DFT results

PtNi, (100)-cut slab, roughly 9 Å in thickness, corresponding to a {111} face of the cubic parent
functional: PBE
magnetization M: 0.57 μB per atom

LiSbSe2 (space group Cm)
functional: PBE
remark: doubtful: it includes the strain energy of another functional's geometry
E_form: -0.58 eV/atom

MoWSTe3 (space group P3m1), neutral vacant Mo site, 24-atom cell, chemical potentials of the pure elements
functional: PBE
remark: doubtful: it includes the strain energy of another functional's geometry
E_form: 3.47 eV

Al2Ni (space group P-3m1)
functional: LDA
N(E) within ~0.4 eV of EF: 0.442 states/eV per atom

hcp Ag (space group P63/mmc), (0001) surface, 11.8 Å film
functional: EAM (force field)
surface formation energy: 0.62 J/m2
expt.: Ag (Fm-3m): mean surface energy 1.086 J/m²

CuAl (space group Pm-3m)
functional: EAM (force field)
cell volume per atom: 14.0 Å^3/atom
expt.: CuAl (C2/m): volume 14.03 Å³/atom (diffraction)

Ge3Si (space group P63mc), (10-10) surface, 7.0 Å film, hydrogen-capped
functional: r2SCAN
calculated bandgap: 1.27 eV

H2CoO2 (space group P-3m1), two-dimensional crystal, number of layers: 3
functional: rev-vdW-DF2
remark: doubtful: the average over energy may be far from the value at the Fermi level itself, and can even change the other way
N(E) within ~0.2 eV of EF: 0.894 states/eV per atom

ordered In0.2Al0.8P (space group Cm), neutral vacant Al site (site 1 of 4), 30-atom cell, chemical potentials of the pure elements
functional: SevenNet-l3i5 (machine-learned potential)
E_form: 3.85 eV

GeSnSi2O8 (space group Pmmm)
functional: PBE
effective mass of electrons: 0.28 m0

ordered GaP0.125As0.875 (space group Pm)
functional: PBEsol
lattice parameter a: 6.872 angstrom
b: 3.975 angstrom
lattice constant c: 13.09 angstrom
conventional unit-cell parameter β: 90.00 °

Al2GaInO6 (space group Cm)
functional: PBEsol
average distance from Ga to its 4 nearest neighbors: 1.979 angstrom
average distance from In to its 4 nearest neighbors: 1.996 angstrom